Formula; Space group; System; Method; Remark; E_vac − E_F [eV]; experiment
Ru2Co3Si5; P4/mmm; (110) slab, thickness t = 6.1 Å; DFT-PBEsol; -; 4.91; -
TiAl4; C2/m; (100) slab, thickness t = 7.2 Å; r2SCAN+rVV10; -; 4.51; -
IrCoNiSi6; P3m1; (11-20) surface, 5.8 Å film; DFT (LDA); -; 4.93; -
W5Mo2; Fmmm; (100) slab, thickness t = 7.9 Å; DFT-PBE; -; 4.21; -
Na6SbBi; P-6m2; (11-20) slab, thickness t = 8.0 Å; DFT-PBEsol; -; 3.55; -
zinc blende HfC; -; (110) slab, thickness t = 8.8 Å; DFT-PBEsol; doubtful; 3.10; HfC (Fm-3m): work function = 4 eV
HfTe5; Cmcm; isolated sheet, thickness of 2 layers; DFT-PBE; -; 4.48; -
Au; Im-3m; (110) surface, 6.9 Å film; optB88-vdW; -; 5.34; Au (fcc, Fm-3m): work function = 5.2 eV (single crystal, (110) face)
NiAs2; Fm-3m; (111) slab, thickness t = 16.7 Å; PW91; -; 4.80; -
NiAs-type CrSb; -; (10-10) slab, thickness t = 13.9 Å; DFT-PBE; -; 4.79; -
Nb2AlC MAX phase; -; (11-20) slab, thickness t = 6.2 Å; DFT-PBEsol; -; 3.20; -
2H-TaS2; -; isolated sheet, 1L; DFT (LDA); -; 6.17; TaS2 (P63/mmc): work function = 5.6 eV
CaZrCo4Si4; C2/m; (010) slab, thickness t = 5.7 Å; DFT-r2SCAN; -; 4.24; -
AlCu; C2/m; (100) slab, thickness t = 17.3 Å; DFT-PBE; -; 4.43; -
Sc3Al; P63/mmc; (0001) surface, 5.0 Å film; DFT-r2SCAN; -; 3.82; -
TiSSe; -; P substituting for S in a sheet, 1 in 12; DFT-PBE; doubtful; 5.66; -